Computed values

| compound | space group | case | theory | remark | result | measured |
|---|---|---|---|---|---|---|
| ThSbTe | P4/nmm | (100) surface, 8.8 Å film | PBEsol | - | γ<sub>surf</sub> 0.82 J/m^2 | - |
| CaHCl (11-20) surface | P6<sub>3</sub>/mmc | film thickness 3.8 Å | PBE+D3(BJ) | doubtful: it includes the strain energy of another functional's geometry | γ<sub>surf</sub> 0.54 J/m^2 | - |
| Ga<sub>2</sub>AlNP<sub>2</sub> (11-20) surface | P3m1 | film thickness 3.6 Å | PBEsol | - | EA 3.62 eV | - |
| FePtNi<sub>6</sub> | P4/mmm | - | MACE-MPA-0 (machine-learned potential) | - | ΔE<sub>f</sub> -0.07 eV atom⁻¹ | - |
| NiBrI | R3m | S<sub>Br</sub>, 1-in-8 replacement | PBE+D3(BJ) | - | cell length a 3.747 Å; c lattice constant 18.19 Å; ⟨d<sub>NN</sub>⟩ (dopant site, 3-fold coordination) 2.304 Å; volumetric strain based on volume per atom -2.354 % | - |
| Ba<sub>2</sub>PCl (11-20) surface | R-3m | film thickness 9.2 Å | PBE | doubtful: it includes the strain energy of another functional's geometry | γ<sub>surf</sub> 0.55 J/m^2 | - |
| BaSr<sub>2</sub>Si<sub>6</sub>N<sub>2</sub>O<sub>12</sub> | P-3 | - | PBEsol | - | electron effective mass m* 0.46 mₑ | - |
| La2AlPt3 | R-3m | - | PBEsol | - | ΔE<sub>f</sub> -1.04 eV atom⁻¹ | - |
| InGa<sub>2</sub>AlO<sub>6</sub> | R3 | neutral V<sub>In</sub>, pure-element reservoirs, 40-atom supercell | PBEsol+D3 | doubtful: it includes the strain energy of another functional's geometry | formation enthalpy 8.60 eV | - |
| Rh<sub>2</sub>Al<sub>5</sub> | P6<sub>3</sub>/mmc | neutral V<sub>Al</sub> (next to 8 Al and 4 Rh), supercell of 28 atoms | PBEsol | - | average outward displacement of the defect's nearest neighbors -0.046 Å; maximum host-atom displacement 0.129 Å | - |
| WTiO4 | P21/c | - | PBEsol | - | cell length a 5.558 Å; unit-cell edge length b 4.752 Å; c lattice constant 5.572 Å; density 7.574 g/cc; average nearest-neighbor distance 1.970 Å; ∠(a, c) of the conventional cell 118.2 deg | - |
| L12 MnPt<sub>3</sub> (1 1 1) surface | - | film thickness 11.3 Å | LDA (VWN) | doubtful: it includes the strain energy of another functional's geometry | γ<sub>surf</sub> 2.22 J/m^2 | - |
| La4Au2CuAgAl12 | I4mm | - | r2SCAN | doubtful: it includes the strain energy of another functional's geometry | formation energy referenced to the P4mm phases of La<sub>2</sub>AuAgAl<sub>6</sub> and La<sub>2</sub>AuCuAl<sub>6</sub> -1.255 meV atom⁻¹ | - |
| CsCl-type LiPd (1 1 0) surface | - | film thickness 6.2 Å | PBE | - | γ<sub>surf</sub> 1.05 J/m^2 | - |
| Ag | Fm-3m | - | SCC-DFTB (tight binding) | - | D(E) averaged from about 0.2 eV below to about 0.2 eV above E<sub>F</sub> 0.337 states/eV per atom; Fermi-surface average of v<sub>F</sub> 11.67 10⁵ m/s | - |
| K<sub>4</sub>ZnP<sub>2</sub> | R-3m | neutral V<sub>P</sub>, 28-atom supercell at +1% (0001) epitaxial strain | PBEsol | doubtful: the moment doesn't fit the electron count, so bands are partly filled on this k-mesh | total spin moment per cell 0.750 μ_B; largest single-site spin moment (m<sub>max</sub>) 0.020 μ_B | - |
| HfZr<sub>2</sub>N<sub>3</sub> | P-3m1 | - | LDA | - | D(E) averaged from about 0.4 eV below to about 0.4 eV above E<sub>F</sub> 0.302 states/eV per atom; arithmetic mean of the Voigt and Reuss shear moduli 172.5 GPa; Young's modulus E in the Hill approximation 431.9 GPa; single-crystal elastic constant C11 510.2 GPa; single-crystal elastic constant C12 159.8 GPa; single-crystal elastic constant C13 201.7 GPa | - |
| rhombohedral Sb (11-20) surface | - | film thickness 4.4 Å | PBE | - | calculated band-gap energy 0.00 eV | bulk Sb (amorphous): band gap = 0.1 eV |
| Sr2TiRuO6 | P4/mmm | neutral O vacancy (next to 2 Ru), 30-atom cell | BLYP | - | D(E) averaged from about 0.4 eV below to about 0.4 eV above E<sub>F</sub> 0.530 states/eV per atom | - |
| Mg4ZnO5 | R-3m | Ag substituting for Mg (site 2 of 2), 1 in 16 | PBE | - | energy of substitution 6.39 eV | - |
| Ga<sub>2</sub>AlB<sub>2</sub>P<sub>5</sub> | Cm | - | PBEsol+D3(BJ) | - | calculated largest spacing between adjacent energy levels near the Fermi level 0.728 eV; calculated energy of the lowest unoccupied state relative to the highest occupied state 0.728 eV | - |
| NbTe4 | P4/mcc | - | PBEsol | - | average volume per atom 28.3 A^3/atom | volume = 28.88 Å³/atom (diffraction) |
| HfSnSe<sub>3</sub>Te | P3m1 | - | r²SCAN+rVV10 | - | ΔE<sub>f</sub> -0.85 eV atom⁻¹ | - |
| Ir<sub>2</sub>PdNiGe<sub>4</sub> | Pm | - | r2SCAN | doubtful: it includes the strain energy of another functional's geometry | ΔE<sub>f</sub> -0.36 eV atom⁻¹ | - |